DFT results

| Crystal | Space group | System | Method | Bulk modulus [GPa] | experiment |
|---|---|---|---|---|---|
| Be1 F3 Li1 | Pnma, no. 62 | - | r2SCAN meta-GGA | 117 | - |
| B3 Li1 | P4/mbm, no. 127 | - | GGA-PBE | 113 | - |
| Au1 Na1 S1 | P42/ncm, no. 138 | - | GGA-PBE | 31 | - |
| F6 Pb1 Pd1 | R-3m, no. 166 | - | r2SCAN meta-GGA | 68 | - |
| Ga3 Gd1 Ni1 Zn1 | Cmcm, no. 63 | - | r2SCAN+rVV10 | 100 | - |
| Au1 Ga1 Sc1 | Pnma, no. 62 | - | r2SCAN meta-GGA | 115 | - |
| Cd2 Pd1 Ti6 | I4/mmm, no. 139 | treated as non-magnetic | r2SCAN meta-GGA | 119 | - |
| Al2 Co1 Ti1 | Cmcm, no. 63 | - | r2SCAN meta-GGA | 142 | - |
| B4 Fe4 Pr1 | P42/n, no. 86 | - | GGA-PBE | 217 | - |
| P4 Pd3 Rh5 | P-43m, no. 215 | - | r2SCAN meta-GGA | 217 | - |
| B4 Cr1 Y1 | Cmmm, no. 65 | treated as non-magnetic | r2SCAN meta-GGA | 218 | - |
| As1 Mo1 Si1 | P4/nmm, no. 129 | - | r2SCAN meta-GGA | 168 | - |
| Co1 H1 O2 | Pmn21, no. 31 | treated as non-magnetic | r2SCAN meta-GGA | 228 | - |
| Ac1 Lu1 O6 W1 | P-31c, no. 163 | - | r2SCAN meta-GGA | 125 | - |
| C3 S1 Zr4 | P63/mmc, no. 194 | - | GGA-PBE | 187 | - |
| Bi1 Cs1 O2 | C2/c, no. 15 | - | r2SCAN+rVV10 | 27 | - |
| orthorhombic GdCoO3 | - | - | r2SCAN meta-GGA | 197 | - |
| Ca1 Cu2 K1 P2 | P63/mmc, no. 194 | - | r2SCAN meta-GGA | 60 | - |
| KNb4O6 | P4/mmm | - | r2SCAN meta-GGA | 197 | - |
| Mo2 Sn1 Ti1 | Ama2, no. 40 | treated as non-magnetic | r2SCAN meta-GGA | 194 | - |
| Cu1 Ge2 Li1 Y2 | P-6m2, no. 187 | - | r2SCAN meta-GGA | 81 | - |
| Au2 La1 Sn2 | P4/nmm, no. 129 | - | r2SCAN meta-GGA | 86 | - |
| Bi1 Cl6 Cs2 Tl1 | P21/c, no. 14 | - | r2SCAN+rVV10 | 18 | - |
| RbRu2As2 | I4/mmm | - | r2SCAN meta-GGA | 45 | - |
| CeP | Fm-3m | - | GGA-PBE | 71 | - |
| Al4 Ni1 Si2 Sr1 | P4/mmm, no. 123 | - | r2SCAN meta-GGA | 91 | - |
| GdScSb | P4/nmm | - | r2SCAN+rVV10 | 73 | - |
| NbC | P63/mmc | - | r2SCAN meta-GGA | 303 | NbC (Fm-3m): bulk modulus 300 GPa (room-temperature experiment of Brown et al. 1966) |
| Ba1 O6 Te2 | Cmcm, no. 63 | - | r2SCAN meta-GGA | 87 | bulk modulus 88 GPa (synchrotron X-ray diffraction in a diamond-anvil cell) |
| Be1 Ge1 Nb1 | Pnma, no. 62 | - | r2SCAN meta-GGA | 164 | - |
| F1 O2 Pa1 | Fm-3m, no. 225 | - | r2SCAN meta-GGA | 282 | - |
| LuCdAl | P-3m1 | - | r2SCAN meta-GGA | 71 | - |